When the tetragonal chromium vanadate(110) surface (I4₁md, no. 109) (9.1 Å film) is calculated with PBE, the electron affinity (EA) is 5.99 eV. When a 2D slab of tetragonal barium tetrafluorostannate (P4/nmm, no. 129) (2 layers) is calculated with HSE06@PBE, the electron affinity (EA) is 1.93 eV. We ran LDA on a 2D slab of monoclinic BiSb₅Te₉ (Cm, no. 8) (2 layers) and found that its electron affinity (EA) is 4.42 eV. We ran LDA on a film, in (100) orientation, of tin dioxide (about 7 Å thick) and found that its electron affinity (EA) is 6.84 eV. When the trigonal CaCd₂Sb₂(101̄1) surface (P3̄m1, no. 164) (14.2 Å film) is calculated with HSE06@PBE, the electron affinity (EA) is 3.57 eV. We ran HSE06@PBE on a film, in (112̄0) orientation, of yttrium orthoaluminate (about 11 Å thick (on the ordered crystal's own axes), with Se for the outermost O) and found that its electron affinity (EA) is 3.76 eV. When a 2D slab of monoclinic BiSbSeTe₂ (P2₁/m, no. 11) (2 layers) is calculated with PBE+D3(BJ), the electron affinity (EA) is 4.45 eV. We ran LDA on the trigonal Si₂GeSn(112̄0) surface (P3m1, no. 156) (8.1 Å film, hydrogen-capped) and found that its electron affinity (EA) is 3.43 eV. When the zinc-blende tin carbide(110) surface (F4̄3m, no. 216) (5.4 Å film, hydrogen-capped) is calculated with r2SCAN, the electron affinity (EA) is 2.25 eV. When the orthorhombic CSi₃(100) surface (Fmm2, no. 42) (8.5 Å film) is calculated with PBE, the electron affinity (EA) is 4.47 eV. When the (11-20) surface of Cd2SeTe (R3m) (6.7 Å film) is calculated with PBEsol, the electron affinity (EA) is 4.01 eV. When the (11-20) surface of Zn2SSe (P3m1) (3.9 Å film) is calculated with PBE, the electron affinity (EA) is 3.26 eV. When the tetragonal PbMgO₂(100) surface (P4/nmm, no. 129) (9.6 Å film) is calculated with LAK, the electron affinity (EA) is 3.60 eV. When a 2D slab of LaBiI₆ is calculated with HSE06, the electron affinity (EA) is 3.46 eV. We ran PBE+D3(BJ) on the trigonal cesium hexafluorostannate(112̄0) surface (P3̄m1, no. 164) (6.3 Å film) and found that its electron affinity (EA) is 1.86 eV. We ran WC on the (110) surface of zinc-blende GaSb (F-43m) (4.3 Å film) and found that its electron affinity (EA) is 3.87 eV. When it is measured, the electron affinity is 4.06 eV (single crystal, (110) face, photoelectric threshold minus gap). When the trigonal InGaNAs(112̄0) surface (P3m1, no. 156) (7.4 Å film) is calculated with PBE+D3, the electron affinity (EA) is 4.39 eV. We ran HSE03 on the tetragonal CsRbFCl(110) surface (P4mm, no. 99) (6.3 Å film) and found that its electron affinity (EA) is 1.08 eV. When the rhombohedral germanium selenide(112̄0) surface (R3m, no. 160) (15.7 Å film) is calculated with PBEsol, the electron affinity (EA) is 4.29 eV. Experiment gives GeSe (Pnma) an electron affinity of 4.27 eV (ionisation energy less the band gap). When the hexagonal InAlO₃(101̄0) surface (P6₃/mmc, no. 194) (5.6 Å film) is calculated with PBEsol, the electron affinity (EA) is 4.50 eV. We ran PBE on a 2D slab of alpha-tin monoselenide (Pnma, no. 62) (1 layer) and found that its electron affinity (EA) is 3.55 eV. Experiment gives SnSe (orthorhombic (GeS-type, Pnma)) an electron affinity of 4.03 eV ((100) face, photoemission plus optical absorption). We ran HSE06 on a 2D slab of Bi₂As₂S₃Te₃ (remark: doubtful) and found that its electron affinity (EA) is 5.35 eV. When the monoclinic Na₄ZrCO₆(100) surface (C2, no. 5) (14.0 Å film) is calculated with LDA, the electron affinity (EA) is 1.82 eV. We ran HSE06@PBE on the (001) surface of zabuyelite (Li2CO3) (C2/c) (11.5 Å film) and found that its electron affinity (EA) is 0.72 eV. We ran PBE on the tetragonal BaSrHfZrO₆(100) surface (I4̄, no. 82) (5.9 Å film) and found that its electron affinity (EA) is 1.43 eV. When the monoclinic Li₄SiGeO₆(010) surface (Cm, no. 8) (9.5 Å film) is calculated with HSE06@PBE, the electron affinity (EA) is 1.41 eV. We ran AM05 on the 2H-AuAlO₂(112̄0) surface (5.9 Å film) and found that its electron affinity (EA) is 4.26 eV. When a sheet of AlB3N4 is calculated with PBE+D3, the electron affinity (EA) is 1.52 eV. When the cubic cesium tellurium chloride(111) surface (Fm3̄m, no. 225) (5.8 Å film) is calculated with PBE, the electron affinity (EA) is 3.32 eV. When the (001) surface of ZnSn2O5 (Cmcm) (10.3 Å film) is calculated with PBEsol, the electron affinity (EA) is 5.82 eV. When a 2D slab of BiSb₅Se₉ is calculated with HSE06, the electron affinity (EA) is 4.71 eV. When the (11-20) surface of In2NAs (R3m) (7.7 Å film) is calculated with r2SCAN, the electron affinity (EA) is 4.53 eV.